In experiments on FeMo2O10 (P-1), the volume is 14.58 Å³/atom (diffraction). Within r²SCAN+rVV10, FeMo₂O₁₀ (No. 2) is found to have a volume of 13.4 Å³ per atom.
Within r2SCAN, Al₂Ca₂Sr (No. 12) is found to have a volume of 34.4 Å³ per atom.